Calculated properties

We ran LDA on Cd3Zn3S2Te4 [P3m1] and found that its calculated VBM–CBM gap is 0.00 eV. We ran SCAN+rVV10 on Rb2Li2ZnCdSe4 [C222] (lattice fixed to that of Rb2Li2MgZnSe4) and found that its calculated VBM–CBM gap is 2.24 eV. We ran r²SCAN+SOC on TaMnTe4 [P2/m] and found that its calculated VBM–CBM gap is 0.00 eV. When Au4SnGe3As4 [P1] is calculated with LDA, the calculated VBM–CBM gap is 0.00 eV. We ran r²SCAN on LaSiAl [P6_3/mmc] (lattice fixed to that of LaGaAl) and found that its calculated VBM–CBM gap is 0.00 eV. When ordered In0.5Ga0.5N [R3m] (-1% equibiaxial strain in (0001)) is calculated with r²SCAN, the calculated VBM–CBM gap is 0.53 eV. In experiments on In0.5Ga0.5N (alloy, wurtzite, P63mc), the band gap is 1.75 eV (film, 295 K, optical absorption). When Sc2In2AlN5 [C2/m] is calculated with r²SCAN+D3(BJ), the calculated VBM–CBM gap is 1.96 eV. We ran HSEsol on NiO [Cmcm] and found that its calculated VBM–CBM gap is 3.16 eV. Measurements on NiO (rock salt, Fm-3m) find a band gap of 3.7 eV. When ZrWSi [Pnma] is calculated with r²SCAN, the calculated VBM–CBM gap is 0.00 eV. When ScInGaAl3P6 [P3] is calculated with r²SCANh, the calculated VBM–CBM gap is 2.60 eV. When Sc3Pd2Mg [P4/mmm] is calculated with r²SCAN+rVV10, the calculated VBM–CBM gap is 0.00 eV. We ran TPSS on RbNaSc2S4 [P-6m2] and found that its calculated VBM–CBM gap is 1.89 eV. When BaMn2PAs [I4mm] is calculated with v2-sregTM, the calculated VBM–CBM gap is 0.00 eV. When NaGeP [P6_3mc] is calculated with r²SCANh, the calculated VBM–CBM gap is 1.28 eV. When SbAsO4 [I4_1/a] is calculated with PBEsol0, the calculated VBM–CBM gap is 4.23 eV. We ran GW (G0W0@r²SCAN) on RhAsS [P2_13] and found that its calculated VBM–CBM gap is 2.04 eV. As measured, RhAsS (phase not stated) has a band gap of 1.2 eV. When CaC2 [P42/mnm] is calculated with DD-r²SCANH, the calculated VBM–CBM gap is 4.43 eV. We ran HSE06+D3 on YInBr6 [C2] and found that its calculated VBM–CBM gap is 3.89 eV. We ran HSE06 on MgMnCo2 [P4/mmm] (-0.75% equibiaxial strain in (001)) (remark: doubtful: it relaxed to a cell whose proportions differ from the given one's by over 8%) and found that its calculated VBM–CBM gap is 0.00 eV. When MgY2GeN4 [I-42m] is calculated with M11-L, the calculated VBM–CBM gap is 1.67 eV. When Li6AsBi [P-6m2] is calculated with HSE06, the calculated VBM–CBM gap is 0.72 eV. We ran r²SCAN on Al4NPBi2 [Pm] and found that its calculated VBM–CBM gap is 0.00 eV. We ran r²SCAN on ordered Ga0.5In0.5S [R3m] (lattice fixed to that of ScInS2) (remark: doubtful: a control may not isolate what it is meant to, or may not be quite as described) and found that its calculated VBM–CBM gap is 0.45 eV. When Ca2Rh3Zn [R-3m] is calculated with HSE06, the calculated VBM–CBM gap is 0.00 eV. We ran HSE06 on Rb4NbO4 [C2/m] and found that its calculated VBM–CBM gap is 0.00 eV. We ran HSE06 on CaNi4O8 [R-3m] (ε_[0001] = -1.5%, uniaxial) and found that its calculated VBM–CBM gap is 1.61 eV. When NaInAs2O7 [C2] is calculated with DD-RSH-CAM, the calculated VBM–CBM gap is 6.90 eV. When CaLaPrZn [I4/mmm] is calculated with BEEF-vdW, the calculated VBM–CBM gap is 0.00 eV. When La2Hf2O5Se2 [I4/mmm] is calculated with vdW-DF-C09, the calculated VBM–CBM gap is 1.89 eV. When Sr2Pt3Sn [R-3m] (lattice fixed to that of Sr2Rh3Sn) is calculated with r²SCAN, the calculated VBM–CBM gap is 0.00 eV. When CuIr3 [Cmmm] is calculated with HSEsol+SOC, the calculated VBM–CBM gap is 0.00 eV. When CaScCu2Ga2 [P-3m1] is calculated with HISS, the calculated VBM–CBM gap is 0.00 eV.